Simulation summary

Calculations on C12H12O4 (No. 12) (under an applied pressure of 3 GPa) with r2SCAN+D3(BJ) yield a lowest Γ-point phonon frequency excluding acoustic modes (imaginary reported as negative) of 26.32 cm⁻¹.
Calculations on VNb2MoSi4 (No. 47) (under an applied pressure of 12 GPa) with GGA-PBEsol yield a mean atomic volume of 13.6 Å³/atom.
Calculations on BaPd2O4 (P21/m) with HSE yield a mean atomic volume of 14.5 Å³/atom.
Calculations on La2AlSi (No. 38) (under biaxial strain of -4.5% in the (010) plane) with optB88-vdW yield an electronic DOS in a window of about ±0.2 eV centered on the Fermi energy of 0.712 states/eV per atom, a strain energy of 36.98 meV/atom and a mean biaxial stress (tension positive) of -4.961 GPa.
Calculations on Al8N2P4SbAs (Fmm2) (+1.5% uniaxial strain along [001]) with r²SCAN yield a lattice parameter a of 7.496 Å, a b of 7.522 Å, a length of lattice vector c of 21.07 Å, a ρ of 3.155 g/cc, a mean NN distance of 2.251 Å and a min. As–1NN distance of 2.409 Å.
With HSE, we obtain for BaIn6Pb2 (No. 123) a mean atomic volume of 30.7 Å³/atom.
When unstrained Cu2MnSnS4 (I-42m) is measured, the ordered moment is 4.28 μB (single crystal, for Mn, 2 K, single-crystal neutron diffraction). With GGA-PBEsol, we obtain for stannite copper manganese tin sulfide (+1% [001] uniaxial strain) an electronic DOS in a window of about ±0.2 eV centered on the Fermi energy of 0.153 states/eV per atom, a spin polarization around the Fermi energy of 27.03 %, a highest spin magnetic moment among all atomic sites of 3.994 μB, a strain energy of 0.239 meV/atom and a uniaxial stress σ (positive in tension) of 0.453 GPa.
Calculations on La2RhIn8 (No. 123) with GGA-PBEsol yield an electronic DOS in a window of about ±0.4 eV centered on the Fermi energy of 0.412 states/eV per atom.
With HSE, we obtain for Ni2GeSe4 (No. 227) (remark: doubtful: the run may have ended in a false, metastable or unconverged electronic or spin state) a lowest Γ-point phonon frequency excluding acoustic modes (imaginary reported as negative) of -97.48 cm⁻¹.
With PBEsol+DMFT, we obtain for CrTe5 (Cmcm) a long-time d-shell moment in the paramagnet (maximum over sites) of 2.766 μB and a maximum equal-time d-shell moment of 3.168 μB.
Calculations on CaLa2RhO6 (No. 148) with HSE yield a magnetization M of 0.10 μB per atom.
Calculations on Ag2Cd2InGa (Pm) (+3.6% biaxial strain in the (001) plane) with HSE (remark: doubtful: it relaxed to a cell whose proportions differ from the given one's by over 8%) yield an electronic DOS in a window of about ±0.2 eV centered on the Fermi energy of 0.307 states/eV per atom, a strain energy of 16.10 meV/atom and a mean biaxial stress (tension positive) of 3.111 GPa.
Calculations on ordered In0.4Al0.2Ga0.4P0.8As0.2 (No. 8) (-2.4% [100] uniaxial strain) with HSE yield a calculated smallest direct gap of 2.005 eV, a strain energy of 5.307 meV/atom and a uniaxial stress σ (positive in tension) of -3.110 GPa.
Calculations on ordered Cs0.25Li0.75TaO3 (No. 204) with SevenNet-l3i5 (machine-learned potential) yield a bulk elastic modulus of 114 GPa.
With PET-MAD-S 1.6 (machine-learned potential), we obtain for Cu2CdSnS2Se2 (No. 42) a mean atomic volume of 22.8 Å³/atom.
Calculations on ordered Ga0.5Al0.5Sb (No. 8) with DFT-LDA yield a harmonic average of the effective mass of holes over crystal directions of 0.085 m_e.